First-principles data

| Compound | Symmetry | System | measured | Theory | Remark | Result |
|---|---|---|---|---|---|---|
| monoclinic BaSnO2 | P21/c | - | - | DD-r²SCANH with spin-orbit coupling | - | calculated VBM–CBM gap 2.81 eV |
| rhombohedral RbCrSe2 | R3m | - | - | r²SCAN+rVV10 | the magnetic order is undecided | maximum local moment m_max 2.99 μ_B; magnetic polarization J 0.36 T; energetic preference for ferromagnetism over the lowest-lying alternative ordering 0.0 meV per magnetic atom |
| orthorhombic In12V3ReO28 | Imm2 | - | - | r²SCANh | - | ρ_calc 6.81 g/cm^3 |
| C4H2O3 | P212121 | - | - | r²SCAN+rVV10 | - | modulus of rigidity 3 GPa; Young modulus 9 GPa |
| TaRu2 | Pnma | (100) surface | - | r²SCAN | - | γ_surf 3.00 J/m² |
| ZrIrAl | Amm2 | - | - | r²SCAN | - | compression modulus 179 GPa |
| rhombohedral NaMg4P3 | R-3m | Ag(i) | - | r²SCAN | - | binding energy (BE) of one additional Ag atom -1.59 eV; excess volume of the cell with one added Ag atom over the pristine cell 11.0 Å^3; net spin moment change of the simulation cell after inserting one silver atom 1 μ_B |
| monoclinic Bi5Zr2O12(001) slab | C2/m | - | - | r²SCAN+rVV10 | - | γ_surf 0.45 J/m² |
| monoclinic K2BeO2 | P21/c | - | - | an optimally tuned hybrid | - | calculated VBM–CBM gap 6.32 eV |
| hexagonal La3BeInS7(10-10) slab | P63 | - | - | r²SCAN | - | γ_surf 0.69 J/m² |
| ZrTa2C | Cmmm | (100) surface | - | r²SCAN+rVV10 | - | workfunction 4.53 eV |
| tetragonal BaGaAlSe4 | P4/nbm | - | - | r²SCAN+rVV10, without spin-orbit coupling, averaged at 300 K, over all directions | - | avg. m_h* 1.05 mₑ |
| monoclinic Lu2WO6 | P2/c | - | volume = 11.96 Å³/atom (300 K, diffraction) | r²SCAN+rVV10 | - | cell volume per atom 11.8 Å³/atom |
| hexagonal GaTe | P63/mmc | - | - | r²SCAN+D3 | - | E_exf per unit area 15.5 meV/Å^2 |
| orthorhombic Y2AgTe | Cmcm | - | - | r²SCAN | - | cell volume per atom 27.2 Å³/atom |
| usovite (Ba2CaMgAl2F14) | - | - | - | r²SCAN+rVV10 | - | heat of formation -4.12 eV per atom |
| monoclinic La4PdCu3(101) slab | Pm | - | - | r²SCAN | - | γ_surf 0.88 J/m² |
| wurtzite-stannite Cu2HgSiS4 | - | - | density = 5.218 g/cm³ (wurtz-stannite, 300 K, X-ray) | r²SCAN | - | ρ_calc 5.23 g/cm^3; decomposition energy ΔE_d (compound minus competing phases) -2 meV/atom; cohesive energy E_c 3.59 eV per atom |
| Bi2O2S | Pnnm | (010) surface | - | r²SCAN | may be polar | γ_surf 1.33 J/m² |
| rhombohedral LiSbF6 | R-3 | - | - | r²SCAN+rVV10 | - | total magnetic moment per atom 0.00 μB/atom |
| orthorhombic K2LiGaAs2 | Cmce | - | - | r²SCAN+rVV10 | - | total magnetic moment per atom 0.00 μB/atom |
| cubic LiMgIrGa | F-43m | V(Mg)^{0} | - | r²SCAN | - | ΔM_tot per vacancy 0.00 μ_B |
| monoclinic Sr7CoTi6Ir2O24 | Cm | - | - | r²SCAN | - | cell volume per atom 12.0 Å³/atom |
| trigonal NiGeTeO6 | P-31c | - | - | r²SCAN+U | - | OH adsorption free energy 1.75 eV; OER overpotential 1.37 V; reaction Gibbs energy ΔG of the OH-to-O step 2.60 eV; absolute deviation of the OH* → O* reaction free energy from 1.6 eV 1.00 eV |